DFT results

When HgZn2Sn (No. 216) (at 2 GPa) is calculated with GGA-PBEsol, the unit-cell parameter a is 6.802 Å, the density ρ is 9.499 g/cc, the mean distance to the closest neighbouring atom is 2.945 Å, the distance from zinc to the closest atom in its first coordination shell is 2.945 Å, the longest center-to-vertex distance in the Zn coordination polyhedron is 2.945 Å and the relative volume variation is -2.978 %.

We ran PBE+U on HoGdPt2Ge4 (No. 12) and found that its unit-cell parameter a is 17.02 Å, its unit cell dimension b is 8.817 Å, its unit-cell parameter c is 4.369 Å and its β (conventional cell) is 104.9 degrees.

We ran GGA-PBE on Ba2SrTi3O9 (No. 6) (-1.6% biaxial strain in the (001) plane) and found that its unit-cell parameter a is 4.000 Å, its unit cell dimension b is 3.903 Å, its unit-cell parameter c is 12.59 Å, its density ρ is 5.491 g/cc, its mean distance to the closest neighbouring atom is 2.051 Å and its distance from strontium to the closest atom in its first coordination shell is 2.642 Å.

When Ta2NbC3 (P-6m2) (-1% uniaxial strain along [0001]) is calculated with r²SCAN (remark: doubtful: the k-mesh, or the interpolation on it, may be too coarse), the unit-cell parameter a is 3.720 Å, the unit-cell parameter c is 13.07 Å, the mean distance to the closest neighbouring atom is 2.148 Å, the distance from carbon to the closest atom in its first coordination shell is 2.148 Å and the longest center-to-vertex distance in the C coordination polyhedron is 2.185 Å.

We ran GGA-PBEsol on Pb3S2Se (No. 164) and found that its unit-cell parameter a is 4.215 Å, its unit-cell parameter c is 10.32 Å, its density ρ is 7.999 g/cc and its mean distance to the closest neighbouring atom is 2.967 Å.

We ran GGA-PBE on Sr3Ti2HfO9 (No. 123) (+1.5% biaxial strain in the (001) plane) and found that its unit-cell parameter a is 4.086 Å, its unit-cell parameter c is 11.89 Å, its density ρ is 5.700 g/cc, its mean distance to the closest neighbouring atom is 2.154 Å, its distance from oxygen to the closest atom in its first coordination shell is 1.919 Å and its longest center-to-vertex distance in the O coordination polyhedron is 2.085 Å.

When Cs4CdNi3F12 (R-3m) is calculated with PBE+U, the unit-cell parameter a is 6.301 Å and the unit-cell parameter c is 30.44 Å. When Cs4CdNi3F12 (R-3m) is measured, a = 6.21, c = 30 Å (diffraction).

When CoNiSi4 (R-3m) (-2.4% biaxial strain in the (0001) plane) is calculated with GGA-PBEsol, the unit-cell parameter a is 3.679 Å, the unit-cell parameter c is 37.72 Å, the density ρ is 5.183 g/cc, the mean distance to the closest neighbouring atom is 2.264 Å, the distance from cobalt to the closest atom in its first coordination shell is 2.252 Å and the longest center-to-vertex distance in the Co coordination polyhedron is 2.316 Å.

We ran GGA-PBE on Hf2Zr3MoN6 (No. 8) and found that its unit-cell parameter a is 12.28 Å, its unit cell dimension b is 3.121 Å, its unit-cell parameter c is 7.721 Å, its density ρ is 9.664 g/cc, its mean distance to the closest neighbouring atom is 2.239 Å and its β (conventional cell) is 109.7 degrees.

When Hg3S2Se (No. 5) (-1% biaxial strain in the (001) plane) is calculated with PBE+D3(BJ), the unit-cell parameter a is 7.207 Å, the unit cell dimension b is 4.187 Å, the unit-cell parameter c is 19.32 Å, the density ρ is 8.485 g/cc, the mean distance to the closest neighbouring atom is 2.432 Å and the distance from sulfur to the closest atom in its first coordination shell is 2.398 Å.

When K2As2SnS6 (No. 147) (+0.75% uniaxial strain along [11-20]) is calculated with GGA-PBEsol, the unit-cell parameter a is 6.656 Å, the unit-cell parameter c is 7.209 Å, the density ρ is 3.219 g/cc, the mean distance to the closest neighbouring atom is 2.466 Å, the distance from sulfur to the closest atom in its first coordination shell is 2.277 Å and the longest center-to-vertex distance in the S coordination polyhedron is 2.571 Å. In experiments on unstrained K2As2SnS6 (P-3), a = 6.717, c = 7.204 Å (single crystal, single-crystal X-ray diffraction). In experiments on unstrained K2As2SnS6 (phase not stated), the density is 3.18 g/cm³ (calculated from X-ray cell).

We ran GGA-PBEsol on BaLiAgGeSe4 (I-4) and found that its unit-cell parameter a is 7.000 Å, its unit-cell parameter c is 8.272 Å, its density ρ is 5.249 g/cc, its mean distance to the closest neighbouring atom is 2.549 Å, its distance from selenium to the closest atom in its first coordination shell is 2.365 Å and its longest center-to-vertex distance in the Se coordination polyhedron is 2.666 Å.

We ran r²SCAN on ScIn2AlN4 (No. 12) and found that its unit-cell parameter a is 10.51 Å, its unit cell dimension b is 3.175 Å, its unit-cell parameter c is 5.505 Å, its density ρ is 6.567 g/cc, its mean distance to the closest neighbouring atom is 2.178 Å and its β (conventional cell) is 100.1 degrees.

When ZrHf3Si4 (No. 25) (at 6 GPa) is calculated with GGA-PBE, the unit-cell parameter a is 3.855 Å, the unit cell dimension b is 7.607 Å, the unit-cell parameter c is 4.617 Å, the density ρ is 9.063 g/cc, the mean distance to the closest neighbouring atom is 2.705 Å and the distance from silicon to the closest atom in its first coordination shell is 2.702 Å.

When GeSiN2O (No. 4) (+1% biaxial strain in the (100) plane) is calculated with GGA-PBE, the unit-cell parameter a is 5.389 Å, the unit cell dimension b is 5.077 Å, the unit-cell parameter c is 5.483 Å, the density ρ is 3.593 g/cc, the mean distance to the closest neighbouring atom is 1.710 Å and the distance from oxygen to the closest atom in its first coordination shell is 1.642 Å.

We ran LDA on a 2D slab of Ti2S3Se (+2% uniaxial strain along a shortest lattice vector) and found that its unit-cell parameter a is 3.355 Å, its unit cell dimension b is 5.660 Å, its mean distance to the closest neighbouring atom is 2.381 Å, its thickness between the outermost atoms is 3.105 Å, its distance from titanium to the closest atom in its first coordination shell is 2.329 Å and its longest center-to-vertex distance in the Ti coordination polyhedron is 2.589 Å.

We ran GGA-PBEsol on GaAlP2 (No. 31) (-3% biaxial strain in the (001) plane) and found that its unit-cell parameter a is 3.742 Å, its unit cell dimension b is 7.483 Å, its unit-cell parameter c is 5.606 Å, its density ρ is 3.356 g/cc, its mean distance to the closest neighbouring atom is 2.335 Å and its distance from aluminum to the closest atom in its first coordination shell is 2.341 Å.

We ran r²SCAN on GaAlNAs (No. 160) (+1.5% biaxial strain in the (0001) plane) and found that its unit-cell parameter a is 3.644 Å, its unit-cell parameter c is 17.70 Å, its density ρ is 4.544 g/cc, its mean distance to the closest neighbouring atom is 2.068 Å, its distance from aluminum to the closest atom in its first coordination shell is 1.871 Å and its longest center-to-vertex distance in the Al coordination polyhedron is 1.871 Å.

We ran GGA-PBE on CuCdS2 (P-4m2) (at 6 GPa) and found that its unit-cell parameter a is 3.887 Å, its unit-cell parameter c is 5.291 Å, its density ρ is 4.987 g/cc, its mean distance to the closest neighbouring atom is 2.300 Å, its distance from copper to the closest atom in its first coordination shell is 2.243 Å and its longest center-to-vertex distance in the Cu coordination polyhedron is 2.243 Å.

When wurtzite AlP is calculated with GGA-PBEsol, the unit-cell parameter a is 3.859 Å, the unit-cell parameter c is 6.336 Å, the density ρ is 2.355 g/cc and the mean distance to the closest neighbouring atom is 2.365 Å. When AlP (zincblende, F-43m) is measured, the density is 2.42 g/cm³ (298 K).

When In2PSb (R3m) (+0.75% uniaxial strain along [0001]) is calculated with r²SCAN, the unit-cell parameter a is 4.394 Å, the unit-cell parameter c is 21.87 Å, the density ρ is 5.210 g/cc, the mean distance to the closest neighbouring atom is 2.638 Å, the distance from phosphorus to the closest atom in its first coordination shell is 2.566 Å and the longest center-to-vertex distance in the P coordination polyhedron is 2.651 Å.

When PbTiO3 (No. 160) (-1% uniaxial strain along [0001]) is calculated with GGA-PBEsol, the unit-cell parameter a is 5.571 Å, the unit-cell parameter c is 6.828 Å, the density ρ is 8.227 g/cc, the mean distance to the closest neighbouring atom is 1.999 Å, the distance from oxygen to the closest atom in its first coordination shell is 1.870 Å and the longest center-to-vertex distance in the O coordination polyhedron is 2.089 Å. Experiment gives unstrained PbTiO3 (P4mm) a density of 7.78 g/cm³ (ceramic).

When tetragonal SrSnO3 (I4/mcm) (+1.5% uniaxial strain along [001]) is calculated with GGA-PBEsol, the unit-cell parameter a is 5.645 Å, the unit-cell parameter c is 8.378 Å, the density ρ is 6.327 g/cc, the mean distance to the closest neighbouring atom is 2.168 Å, the distance from oxygen to the closest atom in its first coordination shell is 2.051 Å and the longest center-to-vertex distance in the O coordination polyhedron is 2.095 Å. When unstrained SrSnO3 (orthorhombic, Pnma) is measured, the density is 6.56 g/cm³ (powder, X-ray density).

When Pb2SnTiO6 (No. 123) is calculated with GGA-PBEsol, the unit-cell parameter a is 5.645 Å, the unit-cell parameter c is 4.016 Å, the density ρ is 8.786 g/cc, the mean distance to the closest neighbouring atom is 2.139 Å, the distance from tin to the closest atom in its first coordination shell is 2.008 Å and the longest center-to-vertex distance in the Sn coordination polyhedron is 2.047 Å.

When Sr3Cr2InO8 (No. 25) is calculated with PBE+U, the unit-cell parameter a is 3.854 Å, the unit cell dimension b is 12.47 Å and the unit-cell parameter c is 3.887 Å.

When KLi2BN2 (No. 139) is calculated with LDA, the unit-cell parameter a is 3.827 Å, the unit-cell parameter c is 8.993 Å, the density ρ is 2.315 g/cc, the mean distance to the closest neighbouring atom is 1.826 Å, the distance from nitrogen to the closest atom in its first coordination shell is 1.336 Å and the longest center-to-vertex distance in the N coordination polyhedron is 1.336 Å.

When Li2AuGa (No. 216) is calculated with r²SCAN, the unit-cell parameter a is 6.172 Å, the density ρ is 7.927 g/cc, the mean distance to the closest neighbouring atom is 2.672 Å, the distance from gallium to the closest atom in its first coordination shell is 2.672 Å and the longest center-to-vertex distance in the Ga coordination polyhedron is 2.672 Å. Measurements on it find a = 6.188 Å.

When TiMoN2 (No. 164) is calculated with GGA-PBE, the unit-cell parameter a is 2.865 Å, the unit-cell parameter c is 5.571 Å, the density ρ is 7.205 g/cc, the mean distance to the closest neighbouring atom is 2.148 Å, the distance from nitrogen to the closest atom in its first coordination shell is 2.133 Å and the longest center-to-vertex distance in the N coordination polyhedron is 2.193 Å.

We ran GGA-PBE on NbNiSi (No. 216) and found that its unit-cell parameter a is 5.669 Å, its density ρ is 6.552 g/cc and its mean distance to the closest neighbouring atom is 2.455 Å.

When PdNi3Ge2Si2 (No. 6) (+1% biaxial strain in the (001) plane) is calculated with GGA-PBE, the unit-cell parameter a is 5.625 Å, the unit cell dimension b is 3.357 Å, the unit-cell parameter c is 5.848 Å, the density ρ is 7.277 g/cc, the mean distance to the closest neighbouring atom is 2.371 Å and the distance from silicon to the closest atom in its first coordination shell is 2.322 Å.

We ran GGA-PBEsol on IrAgGa6 (No. 187) (at 6 GPa) and found that its unit-cell parameter a is 4.361 Å, its unit-cell parameter c is 7.885 Å, its density ρ is 9.187 g/cc, its mean distance to the closest neighbouring atom is 2.549 Å, its distance from iridium to the closest atom in its first coordination shell is 2.518 Å and its longest center-to-vertex distance in the Ir coordination polyhedron is 2.840 Å.

We ran GGA-PBEsol on Mn5C2 (No. 15) (-1.5% biaxial strain in the (001) plane) and found that its unit-cell parameter a is 11.27 Å, its unit cell dimension b is 4.370 Å, its unit-cell parameter c is 4.946 Å, its density ρ is 8.211 g/cc, its mean distance to the closest neighbouring atom is 1.948 Å and its distance from carbon to the closest atom in its first coordination shell is 1.939 Å. Experimentally, Mn5C2 (C2/c) has a = 11.672, b = 4.586, c = 5.097 Å (298 K, neutron powder diffraction, on the paper's own axes). Experimentally, unstrained Mn5C2 (C2/c) has a density of 7.36 g/cm³ (X-ray).